DFT results

r2SCAN+D4 predicts that NH3I [R-3m, #166] has a theoretical min. direct gap of 2.57 eV.
HSE06 predicts that β-sodium aluminum hexahydride [Fm-3m, #225] has a theoretical min. direct gap of 3.83 eV.
r²SCAN gives the Na-Bi compound Na14Bi5 [C2/m, #12] a formation enthalpy of -0.48 eV atom⁻¹.
r2SCAN+rVV10 gives 12R-PbI2 [R-3m] a volume per atom of 42.4 Å³ per atom. Experiment gives PbI2 (R-3m) a volume of 41.84 Å³/atom (diffraction).
r²SCAN predicts that BaCuZnAs2 (barium copper zinc arsenide) [P4/nmm, #129] has a modulus of rigidity of 28 GPa and a Young's modulus E of 73 GPa.
r2SCAN+rVV10 predicts that Cs2CaBr4 (cesium calcium bromide) [P4/mmm, #123] has a ρ_calc of 3.64 g/cm3, a formation energy with respect to competing phases of 23 meV atom⁻¹ and a cohesive energy (E_coh) of 3.56 eV atom⁻¹.
PBE predicts that europium digermanide [P-3m1, #164] has a formation enthalpy of -0.56 eV atom⁻¹.
r²SCAN gives NaEuZn3O5 (sodium europium zinc oxide) [R3m, #160] a volume per atom of 12.9 Å³ per atom.